According to HISS, CdSiN$_2$ (I$\bar{4}$m2, #119) (remark: doubtful) has a calculated smallest direct gap of 2.309 eV. At the r2SCAN+D3(BJ)-ATM level, LuAs2O4Cl (P4/mmm) shows a calculated smallest direct gap of 1.814 eV. According to hybrid DFT (HSE06), Cd4S3Se (I4/mmm) (+2% uniaxial strain along [100], other dimensions held) has a calculated smallest direct gap of 1.608 eV, an energy relative to the unstrained cell of 3.060 meV/atom and a uniaxial stress, positive in tension of 2.244 GPa. At the DD-RSH-CAM level, In2GaAlAs3P (Cm) (+2% biaxial strain in the (001) plane) shows a calculated smallest direct gap of 1.127 eV. According to N12-SX, Zn$_3$CdTe$_4$ (P$\bar{4}$m2, #115) has a calculated smallest direct gap of 1.987 eV. At the HSE06+D3(BJ) level, Nb2O5 (Pmmn) shows a calculated smallest direct gap of 4.617 eV. As measured, Nb2O5 (orthorhombic, Pbam) has a band gap of 3.5 eV. At the EV93 level, Cs2PdH4 (I4/mmm) shows a calculated smallest direct gap of 2.893 eV. According to AM05, Al$_2$PAs (P$\bar{4}$m2, #115) (at 8 GPa) has a calculated smallest direct gap of 1.220 eV. At the DD-PBE0 level, AlIn$_3$Sc$_2$N$_6$ (Cmmm, #65) (using the Sc$_2$Ga$_3$AlN$_6$ cell parameters) shows a calculated smallest direct gap of 3.618 eV. According to GW (G0W0@r2SCAN), AlGa$_2$P$_3$ (C222, #21) has a calculated smallest direct gap of 2.336 eV. At the DFT (r2SCAN) level, antiperovskite Sr3NSb (Pm-3m) (-3% biaxial strain in the (001) plane) shows a calculated smallest direct gap of 0.253 eV. Measurements on unstrained Sr3NSb (Pm-3m) find a band gap of 1.15 eV (powder, diffuse reflectance). At the DD-RSH-CAM level, V$_2$Sr$_3$O$_8$ (R$\bar{3}$m, #166) (biaxial ε$_∥$ = -2.4%, (0001) plane) shows a calculated smallest direct gap of 7.420 eV. When unstrained V2Sr3O8 (rhombohedral, R-3m) is measured, the optical gap is 3.85 eV (fundamental absorption boundary, optical absorption). According to TASK, Al$_3$P$_2$As (I$\bar{4}$m2, #119) (at 2 GPa) has a calculated smallest direct gap of 2.781 eV. According to r2SCAN+rVV10, Zn$_4$CdSe$_4$Te (Imm2, #44) has a calculated smallest direct gap of 1.219 eV. At the rMS-RPBEl level, ScInSb2S6 (R3m) shows a calculated smallest direct gap of 0.917 eV. At the GAM level, AlN (R3m, #160) (at 7.5 GPa) shows a calculated smallest direct gap of 4.563 eV. In experiments on AlN (F-43m), the smallest direct gap is 5.93 eV (film, spectroscopic ellipsometry). At the DFT (r2SCAN) level, Li$_9$NSe$_3$ (Pm$\bar{3}$m, #221) shows a calculated smallest direct gap of 2.740 eV. According to GW (G0W0@HSE06), La2NbAsO8 (I-4m2) (-1% biaxial strain in the (100) plane) has a calculated smallest direct gap of 7.237 eV. According to evGW@r2SCAN, In$_2$CsClBr$_2$ (I4/mmm, #139) has a calculated smallest direct gap of 3.762 eV. At the DFT (r2SCAN) level, AlP (P4$_2$/mnm, #136) (+3% biaxial strain in (100), no Poisson relaxation) shows a calculated smallest direct gap of 1.985 eV. In the lab, unstrained AlP (phase not stated) shows a smallest direct gap of 3.62 eV (77 K). At the hybrid DFT (HSE06) level, PdSO$_4$ (C2/c, #15) shows a calculated smallest direct gap of 3.231 eV. According to DSH, InAlN2 (R-3m) (+3.6% biaxial strain in the (0001) plane) has a calculated smallest direct gap of 2.701 eV. Experimentally, Al0.5In0.5N (alloy, wurtzite, P63mc) has an optical gap of 2.56 eV (film, sputtered on sapphire, degenerate n-type 10^20-10^21 cm-3, Burstein-Moss shifted). At the PBE0 level, InYN$_2$ (P3m1, #156) shows a calculated smallest direct gap of 2.358 eV. According to AM05, CdCaCs$_2$P$_2$ (P$\bar{4}$m2, #115) has a calculated smallest direct gap of 1.085 eV. At the hybrid DFT (HSE06) level, Hg$_2$Pb$_4$Se$_4$TeS (Cm, #8) (using the Cd$_4$Hg$_2$Se$_4$TeS cell parameters) shows a calculated smallest direct gap of 1.003 eV. According to SCAN0, Ba2LaBiO6 (R-3) has a calculated smallest direct gap of 5.165 eV. As measured, Ba2LaBiO6 (monoclinic double perovskite, C2/m) has an optical gap of 1.77 eV (powder, diffuse reflectance). At the HISS+SOC level, Li2BiSbO4 (P2/m) shows a calculated smallest direct gap of 2.235 eV. According to LC-ωPBE, Al$_3$PSb$_2$ (P3m1, #156) has a calculated smallest direct gap of 5.445 eV. At the GW (G0W0@r2SCAN) level, GaAl$_2$InAs$_2$Sb$_2$ (Pm, #6) (biaxial ε$_∥$ = -0.75%, (010) plane) shows a calculated smallest direct gap of 0.896 eV. According to hybrid DFT (HSE06), TiSi$_2$C$_3$ (P3m1, #156) (at 5 GPa) has a calculated smallest direct gap of 2.020 eV. At the DD-r2SCANH level, wurtzite ZnTe (strained +5.4% in shear between [1$\bar{1}$00] and [11$\bar{2}$0]) shows a calculated smallest direct gap of 2.310 eV. In experiments on ZnTe (P63mc), the band gap is 2.3 eV (nanostructure, micro-photoluminescence of single nanowires at room temperature). At the RS-DDH level, CdI2-type NiO$_2$ (strained +4.5% in shear between [11$\bar{2}$0] and [0001]) shows a calculated smallest direct gap of 2.498 eV.